## zirconium disulfide (No. 166), +1% biaxial strain in (0001), no Poisson relaxation
r2SCAN+D3(BJ) results
remark: without LO-TO splitting
highest zone-center phonon frequency: 345 cm⁻¹
measured: unstrained ZrS2 (P-3m1): highest zone-centre phonon 335 cm⁻¹ (Raman at room temperature)